* GaTe, sheet, +1.5% biaxial strain in its plane: SevenNet-l3i5+D3(BJ) (machine-learned potential) minimum optical phonon frequency ω_min at the Γ point (imaginary modes negative) 30.53 1/cm
* BrNiS, ultrathin sheet, on the lattice of CrSBr: PBE work function 5.28 eV
* cubic perovskite lead metastannate, at 5 GPa: PBE calculated E_gap 0.98 eV; vs measured: PbSnO3 (Fd-3m) at ambient pressure: band gap = 2.8 eV (powder, UV-vis diffuse reflectance)
* AsIn3P2 (Imm2): PBEsol Voigt–Reuss–Hill shear modulus 30.34 GPa, E_VRH 78.42 GPa, Hill-averaged Poisson ratio 0.292, theoretical Vickers hardness (Hv, empirical model) 4.581 GPa, longitudinal wave velocity of the polycrystalline aggregate 4.517 km s⁻¹
* AlAs4In6Sb3 (R3m), +2% biaxial strain in the (0001) plane: PBEsol strain energy 7.662 meV/atom, mean in-plane stress (negative in compression) 1.945 GPa
* BrCl3Li4 (C2/m), +2.4% biaxial strain in the (010) plane: PBE calculated E_gap 5.29 eV
* GaSeTeTl (P4mm), at 2 GPa: PBEsol (remark: doubtful) mean Fermi velocity ⟨vF⟩ 6.835 10⁵ m/s
* HfSe4Zr (I-4m2): MS2 volume per atom 26.4 Å^3/atom
* SiSn (P3m1): LDA calculated E_gap 0.36 eV
* Ni2Cu3Al3 (P-6m2): EAM (force field) minimum optical phonon frequency ω_min at the Γ point (imaginary modes negative) -66.67 1/cm
* AsCaIMg (Pmm2), +3% biaxial strain in the (001) plane, other dimensions held: PBE+D3(BJ) minimum optical phonon frequency ω_min at the Γ point (imaginary modes negative) 45.12 1/cm
* GeSi6C7 (R3m), at 6 GPa: LDA mean density of states in a window of roughly ±0.4 eV centred on EF 0.210 states/eV per atom
* Ge4SSeTe2 (Pm), +2.25% shear strain between [100] and [010]: GLLB-SC calculated smallest valence-to-conduction band gap at the same k-point 0.836 eV
* HfO8TiZr2 (C222), +1% biaxial strain in the (001) plane: PET-OMAD-S (machine-learned potential) volume per atom 13.5 Å^3/atom
* CSi2 (I-4m2): PBEsol C33 289.0 GPa, C44 89.08 GPa, Hill-averaged Poisson ratio 0.300, theoretical Vickers hardness (Hv, empirical model) 10.86 GPa, longitudinal wave velocity of the polycrystalline aggregate 9.270 km s⁻¹, transverse elastic wave velocity in the polycrystal 4.951 km s⁻¹
* In2Ga3AlAs6 (P3m1), +1% biaxial strain in the (0001) plane: PBEsol strain energy 1.926 meV/atom, mean in-plane stress (negative in compression) 1.306 GPa